rhombohedral CuCrTe₂ in No. 166 by PBEsol -> elastic constant C12 27.48 GPa, elastic constant C13 43.39 GPa, elastic constant C33 193.9 GPa, elastic constant C44 3.15 GPa, largest spin moment on one atom 3.030 μB, Poisson's ratio (Hill average) 0.392
cubic MnPtSn in No. 216, keeping the UPtSn lattice by r2SCAN -> elastic constant C12 17.50 GPa, elastic constant C44 23.42 GPa, largest spin moment on one atom 4.435 μB, Poisson's ratio (Hill average) 0.212, longitudinal speed of sound in a polycrystal 2.697 km/s, transverse speed of sound in a polycrystal 1.631 km/s [lab value: unstrained MnPtSn (cubic half-Heusler, F-43m): ordered moment = 3.52 μB (for Mn, 2 K, powder neutron diffraction)]
FeCo2Ga in Fm-3m by BEEF-vdW -> elastic constant C12 151.5 GPa, elastic constant C44 130.2 GPa, largest spin moment on one atom 2.778 μB, Poisson's ratio (Hill average) 0.296, longitudinal speed of sound in a polycrystal 5.895 km/s, transverse speed of sound in a polycrystal 3.175 km/s
tetragonal Co₃Bi in No. 139 by r2SCAN -> elastic constant C12 100.1 GPa, elastic constant C13 94.13 GPa, elastic constant C33 143.6 GPa, elastic constant C44 44.76 GPa, largest spin moment on one atom 1.732 μB, Poisson's ratio (Hill average) 0.392
tetragonal neptunium monoantimonide (NpSb) in No. 123 by PBEsol -> elastic constant C12 79.23 GPa, elastic constant C13 57.32 GPa, elastic constant C33 124.8 GPa, elastic constant C44 29.65 GPa, largest spin moment on one atom 4.101 μB, Poisson's ratio (Hill average) 0.313 [lab value: NpSb (NaCl type, Fm-3m): ordered moment = 2.5 μB (for Np)]
NaCl-type plutonium monoarsenide by LDA -> elastic constant C12 10.90 GPa, elastic constant C44 27.35 GPa, largest spin moment on one atom 4.585 μB, Poisson's ratio (Hill average) 0.259, longitudinal speed of sound in a polycrystal 3.737 km/s, transverse speed of sound in a polycrystal 2.130 km/s [lab value: ordered moment = 0.67 μB (for Pu)]
NpTe in Fm-3m by PBEsol -> elastic constant C12 0.63 GPa, elastic constant C44 9.70 GPa, largest spin moment on one atom 4.071 μB, Poisson's ratio (Hill average) 0.305
Hf2VRu in P4/mmm by r2SCAN (remark: not the ground state) -> elastic constant C12 86.52 GPa, elastic constant C13 93.54 GPa, elastic constant C33 273.2 GPa, elastic constant C44 70.57 GPa, largest spin moment on one atom 2.042 μB, Poisson's ratio (Hill average) 0.278
cubic TiCoPtZn in No. 216 by PBEsol (remark: not the ground state) -> elastic constant C12 181.6 GPa, elastic constant C44 105.1 GPa, largest spin moment on one atom 0.956 μB, Poisson's ratio (Hill average) 0.367, longitudinal speed of sound in a polycrystal 4.893 km/s, transverse speed of sound in a polycrystal 2.244 km/s
cubic SnFe₃ in No. 221 by LDA -> elastic constant C12 170.0 GPa, elastic constant C44 107.3 GPa, largest spin moment on one atom 2.147 μB, Poisson's ratio (Hill average) 0.343, longitudinal speed of sound in a polycrystal 5.511 km/s, transverse speed of sound in a polycrystal 2.697 km/s [lab value: SnFe3 (P63/mmc): ordered moment = 2.2 μB (for Fe, saturation magnetisation)]
tetragonal CoPd₂ in No. 139 by r2SCAN -> elastic constant C12 82.90 GPa, elastic constant C13 133.2 GPa, elastic constant C33 229.5 GPa, elastic constant C44 92.31 GPa, largest spin moment on one atom 2.219 μB, Poisson's ratio (Hill average) 0.323
tetragonal MnPtNi₂ in No. 123 by PBEsol -> elastic constant C12 181.6 GPa, elastic constant C13 165.8 GPa, elastic constant C33 301.8 GPa, elastic constant C44 140.9 GPa, largest spin moment on one atom 3.264 μB, magnetocrystalline anisotropy (positive for an easy axis) 0.604 meV/atom
cubic V₂CrFe in No. 225, keeping the V₂MoFe lattice by r2SCAN (remark: doubtful) -> elastic constant C12 38.61 GPa, elastic constant C44 84.96 GPa, largest spin moment on one atom 2.365 μB, Poisson's ratio (Hill average) 0.169, longitudinal speed of sound in a polycrystal 5.858 km/s, transverse speed of sound in a polycrystal 3.699 km/s
tetragonal Hf₂CrNi in No. 123 by r2SCAN -> elastic constant C12 86.39 GPa, elastic constant C13 101.4 GPa, elastic constant C33 182.6 GPa, elastic constant C44 66.91 GPa, largest spin moment on one atom 2.127 μB, Poisson's ratio (Hill average) 0.305
cubic Ru₃Ga in No. 225 by PBEsol -> elastic constant C12 257.8 GPa, elastic constant C44 135.6 GPa, largest spin moment on one atom 0.919 μB, Poisson's ratio (Hill average) 0.398
cubic MnRu₂Li in No. 225 by r2SCAN (remark: not the ground state; doubtful) -> elastic constant C12 147.6 GPa, elastic constant C44 77.06 GPa, largest spin moment on one atom 3.088 μB, Poisson's ratio (Hill average) 0.413, longitudinal speed of sound in a polycrystal 4.658 km/s, transverse speed of sound in a polycrystal 1.791 km/s